Computed values

Measurements on unstrained Cu2ZnSnS4 (I-4) find a volume of 20.02 Å³/atom (293 K, diffraction). When Cu2ZnSnS4 (I-4) (-2.4% uniaxial strain along [110]) is calculated with HSE, the average volume per atom is 20.0 A^3/atom.

We ran LDA on Ca$_{2}$SeF$_{2}$ (P-3m1, no. 164) (same cell size and shape as Ca$_{2}$SF$_{2}$) and found that its bulk modulus is 96 GPa.

We ran HSE on UPt$_{4}$Cd (F-43m, no. 216) (remark: not the ground state) and found that its magnetic moment per atom is 0.33 μB per atom.

When TaWSSe$_{3}$ (P-3m1, no. 164) (under 8 GPa) is calculated with rVV10, the average volume per atom is 19.1 A^3/atom.